Simulation summary

Be2ZnCu3 (space group P-3m1)
functional: GGA-PBEsol
near-Fermi-level density of states (DOS, window half-width ≈ 0.4 eV): 0.237 states/eV per atom
VRH shear modulus G: 58.40 GPa
Hill-averaged Young's modulus: 154.8 GPa
frequency of the highest optical mode at Γ in the computed cell: 417.9 cm⁻¹
alloy formation enthalpy from the Pm-3m parent compounds BeCu and ZnCu: 47.70 meV atom⁻¹
Poisson's ratio (Voigt–Reuss–Hill average): 0.326

TiMoSi (space group I41md)
functional: GGA-PBE
computed band-gap energy: 0.00 eV

alpha-Ga, under 20 GPa
functional: MACE-MPA-0 (machine-learned potential)
remark: doubtful: it relaxed to a cell whose proportions differ from the given one's by over 8%
V/N: 16.4 Å3/atom
expt.: Ga (Cmce) at ambient pressure: volume 19.59 Å³/atom (diffraction)

zinc-blende AlP (space group F-43m), at 0.5 GPa
functional: GGA-PBEsol
V/N: 20.4 Å3/atom